{"formula": "ZrNi5", "sg": "Cmmm", "xc": "DFT-PBEsol", "E_f [eV atom⁻¹]": -0.27, "experiment": "ZrNi5 (F-43m): formation enthalpy -209.9 kJ/mol, or -0.3625 eV/atom (powder, calorimetry)"}
{"formula": "rhombohedral BiFeO3", "sg": "No. 161", "case": "-1% biaxial strain parallel to (0001)", "xc": "DFT-PBEsol", "V/N [A^3/atom]": 12.0, "experiment": "unstrained BiFeO3 (R3c): volume 12.36 Å³/atom (296 K, diffraction)"}
{"formula": "SnGe2Si3N8", "sg": "R-3m", "xc": "DFT-r2SCAN", "remark": "without LO-TO splitting", "highest optical phonon frequency at Γ [cm^-1]": 895}
{"formula": "ordered In0.2Ga0.8N", "sg": "No. 119", "xc": "DFT-PBEsol", "θ_D^el [K]": 544.3}
{"formula": "Na4AuBr2Cl", "sg": "No. 10", "xc": "PET-OMAD-S (machine-learned potential)", "G_VRH [GPa]": 11.75, "Young's modulus E in the Hill approximation [GPa]": 30.21, "Poisson's ratio from the Hill-averaged bulk and shear moduli": 0.286, "longitudinal wave speed c_L in a polycrystal [km/s]": 3.136, "aggregate shear-wave velocity V_S [km/s]": 1.718, "θ_D^el [K]": 194.4}
{"formula": "CaAg4P2", "sg": "No. 65", "xc": "DFT-HSE06", "V/N [A^3/atom]": 18.5}
{"formula": "LaFeGe3", "sg": "No. 107", "xc": "PET-OMAD-S (machine-learned potential)", "lowest zone-center optical phonon frequency (negative if imaginary) [cm^-1]": 97.20}
{"formula": "Li2TiTeO6", "sg": "No. 146", "xc": "r2SCAN+D3(BJ)-ATM", "m_h* (harmonic average over directions) [m_e]": 3.331, "highest Gamma-point phonon wavenumber of the calculated cell [cm^-1]": 704.3}